DFT results

MACE-MPA-0 (machine-learned potential) gives neutral Mg on the In site in trigonal In2Mg7 (P-31m) (27-atom cell, In-rich) a formation energy E_f of 0.11 eV.
PBEsol+SOC predicts that L12 PtFe3 (Pm-3m) has a density of states within about 0.4 eV of the Fermi energy of 1.241 states/eV per atom, a highest spin moment of any atom of 2.558 μ_B and a magnitude of the largest atomic orbital magnetic moment of 0.079 μ_B. Measurements on it find an ordered moment of 2.7 μB (for Fe).